Simulation summary

1. NaRbSiO$_3$ (space group Aea2): r²SCAN magnetic moment 0.0 μB/atom
2. Rb6SeI (space group Amm2): r²SCAN theoretical density 2.48 g/cm^3, decomposition energy ΔE$_d$ (compound minus competing phases) 100 meV per atom, E$_{coh}$ per atom 1.84 eV per atom, N(E$_F$) 0.45 per eV per atom
3. intermetallic RhBe$_2$ (space group Cmcm): PBEsol enthalpy of formation -0.6 eV per atom
4. ReTc5Sn2As12 (space group Cmc21): r²SCAN+rVV10 enthalpy of formation -0.3 eV per atom
5. TlAgSe (space group F-43m): r²SCAN+rVV10 enthalpy of formation -0.2 eV per atom [lab value: TlAgSe (Pnma): formation enthalpy = -74.3 kJ/mol, or -0.2567 eV/atom (298 K, EMF)]
6. BaCa2GeF2 (space group P-3m1): r²SCAN enthalpy of formation -2.4 eV per atom
7. SrBaNH (space group P3m1): DD-r²SCANH with spin-orbit coupling difference between the lowest direct and fundamental band gaps (E$_{dir}$ − E$_g$) in DD-r2SCANH 0.16 eV
8. sulvanite VCu$_3$S$_4$ (space group P$\bar{4}$3m): r²SCAN theoretical density 3.95 g/cm^3, decomposition energy ΔE$_d$ (compound minus competing phases) -124 meV per atom, E$_{coh}$ per atom 4.24 eV per atom [lab value: density = 3.86 g/cm³ (sulvanite)]
9. rhombohedral ScCuO$_2$: a symmetry test for piezoelectricity absolute c-axis piezoelectric strain coefficient d$_{33}$ 0.0 pC/N, maximum electromechanical coupling coefficient k_t² 0.0 %, maximum longitudinal piezoelectric strain coefficient 0.0 pC/N, maximum longitudinal piezoelectric stress coefficient 0.00 C/m2, maximum e$_{31}$,f 0.00 C/m2, maximum piezoelectric voltage constant g$_{33}$ 0 mV m/N
10. Mg2SiO4 (space group Fd-3m): a calculation of effective masses (r²SCAN on HSE06's structure, without spin-orbit coupling) hole effective mass in the lightest direction 4.26 m_e, m$_h$* along the heaviest direction 4.26 m_e, splitting between the top two valence bands at the VBM 0.06 eV, closest approach in energy of the next band to the lowest conduction band in the vicinity of the CBM 1.89 eV, minimum energy spacing between the highest and second-highest valence bands near the band edge 0.00 eV
11. CsCu$_2$S$_2$ (cesium copper sulfide) (space group Imm2): r²SCAN+rVV10, for the best-conducting or the mean polarisation energy of the first plasmon for the polarisation of highest conductivity or averaged over polarisations 1.72 eV
12. Zr$_5$SnSb$_3$ (zirconium tin antimonide) (space group P6$_3$/mcm): r²SCAN theoretical density 7.84 g/cm^3, E$_{coh}$ per atom 5.13 eV per atom, N(E$_F$) 0.662 per eV per atom
13. NH3OF4 (space group P1): BSE on r²SCAN N K-edge linear dichroism 26.393 Mb, BSE depth of the lowest-energy N K-edge XAS peak below the CBM 8.5 eV
14. ZrNI (space group C2/c): r²SCAN+rVV10 lowest optic-mode frequency ω$_{opt}$,min 27 cm-1, highest Γ-point phonon frequency including LO–TO splitting 657 cm-1
15. intermetallic PdAuBi$_2$ (space group P$\bar{3}$m1): PBEsol logarithmic average phonon frequency ω$_{log}$ 7.2 meV, defect-free London length λ$_L$ 37 nm, superconducting coherence length in the clean limit 1382 nm, twice the first moment of the Eliashberg function α²F(ω) 41 meV²
16. AcBiI (actinium bismuth iodide) (space group Cmcm): vdW-DF3-opt2 V/N 39 Å³ per atom
17. Na$_3$Cu$_3$As$_2$ (sodium copper arsenide) (space group R$\bar{3}$m): HSE06 calculated VBM–CBM gap 0.9 eV
18. intermetallic TiNb$_2$Mo (space group F$\bar{4}$3m): r²SCAN V/N 17 Å³ per atom
19. SrHg2 (space group Imma): r²SCAN V/N 28 Å³ per atom [lab value: volume = 26.81 Å³/atom (diffraction)]
20. CaMgSn2O6 (space group R3): r²SCAN enthalpy of formation -2.4 eV per atom
21. ScRhP (space group P-62m): r²SCAN V/N 15 Å³ per atom
22. Cd2SbBF4 (space group P212121): HSE06 calculated VBM–CBM gap 2.6 eV
23. TmAu3 (space group Pmmn): r²SCAN enthalpy of formation -0.8 eV per atom
24. YHTe (space group P$\bar{6}$m2): HSE06 enthalpy of formation -1.3 eV per atom